DFT results

Calculations on In$_{2}$Ga$_{2}$PAs$_{3}$ (R3m, No. 160) with DFT-r2SCAN yield a calculated largest energy gap near the Fermi level of 0.377 eV and a calculated gap between the highest occupied and lowest unoccupied levels of 0.377 eV. With HSEsol, we obtain for antiferrodistortive strontium titanium trioxide a calculated largest energy gap near the Fermi level of 3.411 eV and a calculated gap between the highest occupied and lowest unoccupied levels of 3.411 eV. Experimentally, it has a band gap of 3.26 eV (perovskite, single crystal, 3 K, optical absorption). With PW91, we obtain for NaAgClBr (R3m, No. 160) a calculated largest energy gap near the Fermi level of 2.211 eV and a calculated gap between the highest occupied and lowest unoccupied levels of 2.211 eV. Calculations on a neutral S-on-Se antisite in Pb2CdS2Se (P3m1) (24-atom cell) with DFT-PBEsol yield a calculated largest energy gap near the Fermi level of 0.579 eV and a calculated gap between the highest occupied and lowest unoccupied levels of 0.579 eV. With DFT-HSE06, we obtain for a neutral Si monovacancy in ZrSiC$_{2}$ (R3m, No. 160) (supercell of 28 atoms) (remark: doubtful) a calculated largest energy gap near the Fermi level of 0.500 eV. Calculations on a neutral Al vacancy (site 4 of 4) in Al4N3P (Pm) (under +1.5% of biaxial strain in the (001) plane (on the ordered crystal's own axes), 32-atom cell) with DFT-PBE yield a calculated largest energy gap near the Fermi level of 0.518 eV and a calculated gap between the highest occupied and lowest unoccupied levels of 0.000 eV. Calculations on wurtzite GaN (P63mc) with DFT-PBEsol yield a calculated largest energy gap near the Fermi level of 1.901 eV and a calculated gap between the highest occupied and lowest unoccupied levels of 1.901 eV. In the lab, it shows a band gap of 3.4 eV (wurtzite, at Γ). Calculations on Cl substituting for Br in K2PdBr4 (P4/mmm) (1 in 16) with HSEsol (remark: doubtful) yield a calculated largest energy gap near the Fermi level of 2.593 eV. When undoped K2PdBr4 (P4/mmm) is measured, the optical gap is 1.82 eV (single crystal, 8 K, optical absorption). Calculations on a Cu-for-Mg substitution in magnesium metasilicate (MgSiO$_{3}$) (P$\bar{1}$, No. 2) (1 of 6 replaced) with vdW-DF-C09 yield a calculated largest energy gap near the Fermi level of 2.622 eV and a calculated gap between the highest occupied and lowest unoccupied levels of 0.600 eV. Experimentally, undoped MgSiO3 (enstatite, Pbca) has a band gap of 8.8 eV (300 K, normal-incidence specular reflectance). Calculations on InGaZnO4 (R3m) with HSE06@PBE yield a calculated largest energy gap near the Fermi level of 3.067 eV and a calculated gap between the highest occupied and lowest unoccupied levels of 3.067 eV. When InGaZnO4 (R-3m) is measured, the band gap is 3.27 eV (powder, optical gap). Calculations on ordered W$_{0.5}$Mo$_{0.5}$S$_{2}$ (P$\bar{6}$m2, No. 187) (with -3% equibiaxial strain applied parallel to (0001)) with HSEsol yield a calculated largest energy gap near the Fermi level of 1.394 eV and a calculated gap between the highest occupied and lowest unoccupied levels of 1.394 eV. Experimentally, unstrained W0.5Mo0.5S2 (alloy, P63/mmc) has a band gap of 1.4 eV (photoluminescence at ambient conditions). Calculations on a P-for-S substitution (site 2 of 5) in ordered Hg$_{0.4}$Zn$_{0.6}$S (Cm, No. 8) (1 of 15 replaced) with DFT-PBE yield a calculated largest energy gap near the Fermi level of 0.612 eV and a calculated gap between the highest occupied and lowest unoccupied levels of 0.000 eV. With PW91, we obtain for a Nb-for-Ti substitution (site 5 of 6) in Ti$_{3}$N$_{2}$O$_{3}$ (Cm, No. 8) (dopant: Nb, 8.33%) a calculated largest energy gap near the Fermi level of 1.659 eV and a calculated gap between the highest occupied and lowest unoccupied levels of 0.000 eV. With optB88-vdW, we obtain for diantimony trisulfide (Sb$_{2}$S$_{3}$) (R$\bar{3}$m, No. 166) (with -0.5% equibiaxial strain applied parallel to (0001)) a calculated largest energy gap near the Fermi level of 0.268 eV and a calculated gap between the highest occupied and lowest unoccupied levels of 0.268 eV. Measurements on unstrained Sb2S3 (orthorhombic) find a band gap of 1.7 eV (0 K, approximate). With HSE06@PBE, we obtain for a Sb-for-Si substitution in orthorhombic magnesium silicon nitride (Pna2$_{1}$, No. 33) (1 of 8 replaced) a calculated largest energy gap near the Fermi level of 2.618 eV, a calculated gap between the highest occupied and lowest unoccupied levels of 1.142 eV, a M$_{tot}$ per cell of 1 Bohr magnetons and a maximum local spin moment of 0.138 Bohr magnetons. In experiments on undoped MgSiN2 (wurtzite-type superstructure, orthorhombic, Pna21), the band gap is 5.6 eV (powder, X-ray absorption and emission spectroscopy). With r2SCAN0+D4, we obtain for a Bi-for-S substitution in rock-salt calcium monosulfide (dopant: Bi, 6.25%) a calculated largest energy gap near the Fermi level of 2.321 eV, a calculated gap between the highest occupied and lowest unoccupied levels of 0.000 eV, a M$_{tot}$ per cell of 1 Bohr magnetons and a maximum local spin moment of 0.338 Bohr magnetons. When undoped CaS (Fm-3m) is measured, the band gap is 4.4 eV. Calculations on Ti substituting for V in LiVF3 (R3c) (25% Ti) with DFT-PBEsol yield a calculated largest energy gap near the Fermi level of 0.604 eV and a calculated gap between the highest occupied and lowest unoccupied levels of 0.219 eV. With HSE06@PBE, we obtain for a Ge-for-C substitution in 2H-carborundum (P6$_{3}$mc, No. 186) (1 of 18 replaced) a calculated largest energy gap near the Fermi level of 2.490 eV and a calculated gap between the highest occupied and lowest unoccupied levels of 2.490 eV. In the lab, undoped SiC (2H, P63mc) shows a band gap of 3.33 eV. Calculations on a neutral F vacancy in rutile NiF2 (P42/mnm) (24-atom cell) with PBE0 (remark: doubtful) yield a calculated largest energy gap near the Fermi level of 2.455 eV. Experiment gives undoped NiF2 (P42/mnm) a band gap of 9.0 eV. With DFT (LDA), we obtain for neutral W on the Se site in WMoSe$_{2}$S$_{2}$ (P$\bar{6}$m2, No. 187) (supercell of 24 atoms) a calculated largest energy gap near the Fermi level of 0.584 eV and a calculated gap between the highest occupied and lowest unoccupied levels of 0.000 eV. Measurements on WMoSe2S2 (alloy, P63/mmc) find an optical gap of 1.74 eV (nanostructure, UV-Vis absorbance). With HSE06+D3(BJ), we obtain for a neutral Ga monovacancy (6-fold site) in GaAlO$_{3}$ (Cm, No. 8) (supercell of 30 atoms) a calculated largest energy gap near the Fermi level of 3.446 eV, a calculated gap between the highest occupied and lowest unoccupied levels of 0.621 eV, a M$_{tot}$ per cell of 3 Bohr magnetons and a maximum local spin moment of 0.645 Bohr magnetons. In the lab, GaAlO3 (alloy, R-3c) shows a band gap of 6.45 eV (film, XPS energy-loss onset). With HSE06@PBE, we obtain for tetragonal yttrium(III) phosphate a calculated largest energy gap near the Fermi level of 7.987 eV and a calculated gap between the highest occupied and lowest unoccupied levels of 7.987 eV. In experiments on it, the optical gap is 8.55 eV (powder, 7 K, exciton peak in VUV luminescence excitation spectrum). With r2SCAN+rVV10, we obtain for a Ga-for-Si substitution (site 1 of 2) in ordered Sn$_{0.1}$Si$_{0.4}$Ge$_{0.5}$ (I$\bar{4}$m2, No. 119) (1 of 12 replaced) a calculated largest energy gap near the Fermi level of 0.278 eV and a calculated gap between the highest occupied and lowest unoccupied levels of 0.000 eV. Calculations on HfSnO$_{4}$ (P$\bar{4}$2$_{1}$m, No. 113) with DFT-PBEsol yield a calculated largest energy gap near the Fermi level of 2.566 eV and a calculated gap between the highest occupied and lowest unoccupied levels of 2.566 eV.